Calculated properties

According to r2SCAN, La₂BN₄ (C2/m, No. 12) has a magnetization M of 0.0 μ_B/atom.

At the r2SCAN level, Lu₃(BO₃)(CO₃)₃ (R3c, No. 161) shows a mass per unit volume of 5.39 g/cm3 and a crystal binding energy relative to isolated atoms of 6.62 eV per atom.

According to r2SCAN, Ba₃GeTe (Pnma, No. 62) has a heat of formation of -1.1 eV per atom.

According to HSE06, NaPb₂SbTe₄ (P2/m, No. 10) has a calculated band gap E_g of 0.3 eV.

According to r2SCAN+rVV10, SrZn₂Sb₂ (P3̄m1, No. 164) has a bandwidth of hyperbolic dispersion of 0.00 eV, a chroma √(a*² + b*²) of 3, a L* value of 73, a color coordinate a* of -1, a CIE 1976 colour parameter b* of -3 and a flat-surface absorptance averaged over the solar spectrum of 59 %.

According to r2SCAN, NaGe₃P₃ (Pmc2₁, No. 26) has a heat of formation of -0.2 eV per atom.

According to PBEsol, Rb3Au7 (Cmmm) has a calculated band gap E_g of 0.0 eV.

In experiments on LuIn3 (Pm-3m), the volume is 23.59 Å³/atom (diffraction). At the r2SCAN level, LuIn3 (Pm-3m) shows a volume of 24 Å^3/atom.

At the r2SCAN+rVV10 level, Zn₄SI₆ (R3, No. 146) shows a magnetization M of 0.0 μ_B/atom.

At the HSE06 level, In₂PO₂N (Cmc2₁, No. 36) shows a calculated band gap E_g of 1.3 eV.

According to HSE06, Ba₆HfTi₅O₁₈ (Amm2, No. 38) has a calculated E_g^SOC of 3.90 eV.

As measured, LiNbO3 (R3c) has an optical gap of 3.7 eV (298 K). At the G0W0 with spin-orbit coupling level, ferroelectric LiNbO₃ (R3c, No. 161) shows a calculated band gap E_g of 5.3 eV.